Simulation summary

When cubic ScPd (Pm-3m, #221) is calculated with r2SCAN+D3, the cell volume per atom is 18 A^3/atom. When it is measured, the volume is 17.69 Å³/atom (diffraction).
When CeB4 (P4/mbm) is calculated with r2SCAN+D3, the cell volume per atom is 10 A^3/atom. Measurements on it find a volume of 10.62 Å³/atom (diffraction).
When cubic Mn3Al2Si3O12 (Ia-3d, #230) is calculated with BEEF-vdW, the cell volume per atom is 10 A^3/atom. In the lab, it shows a volume of 9.83 Å³/atom (293 K, diffraction).
We ran PBE0 on β-iron disilicide and found that its cell volume per atom is 12 A^3/atom. In the lab, FeSi2 (Cmce) shows a volume of 12.54 Å³/atom (diffraction).